Computed values

According to r2SCAN, monoclinic VFe5S8 (space group Pm) (at a pressure of 20 GPa) has a volume of 12.9 Å^3/atom.
At the PBEsol level, cubic MnGe (manganese monogermanide) (space group P2_13) ((111) in-plane biaxial strain of +2%, no out-of-plane cell relaxation) shows a total magnetic moment per atom of 0.98 μB per atom. As measured, unstrained MnGe (cubic B20 (FeSi type), P213) has a saturation moment per atom of 1 μB (ceramic, high-field magnetisation).
According to WC, orthorhombic ScNbO4 (scandium niobate) (space group Cmmm) (uniaxially strained by +0.8% along [100]) has a calculated Eg^dir of 2.222 eV. In experiments on unstrained ScNbO4 (monoclinic wolframite-type, P2/c), the band gap is 4.8 eV (powder, UV-vis diffuse reflectance).
According to PET-MAD-S 1.6 (machine-learned potential), Pd5Ag2As (space group I4/mmm) (remark: doubtful: it relaxed to a cell whose proportions differ from the given one's by over 8%; without LO-TO splitting) has a top zone-centre optical mode of 210 1/cm.
According to rVV10, hexagonal SnSe2 (tin diselenide) (space group P6_3/mmc) has a calculated bandgap of 0.00 eV. Measurements on SnSe2 (P-3m1) find a band gap of 1.03 eV.
According to r2SCAN, monoclinic K2ZrTiO6 (space group Cm) (uniaxially strained by -0.8% along [100]) has a strain-induced change in total energy of 0.282 meV/atom and a uniaxial stress σ (positive in tension) of -0.849 GPa.
At the SevenNet-l3i5 (machine-learned potential) level, CrCu4 (space group I4/m) (remark: without LO-TO splitting) shows a top zone-centre optical mode of 218 1/cm.
According to BEEF-vdW, monoclinic V2MnSn5Si (space group C2) (under biaxial strain of +3.6% in the (001) plane) has a calculated bandgap of 0.00 eV.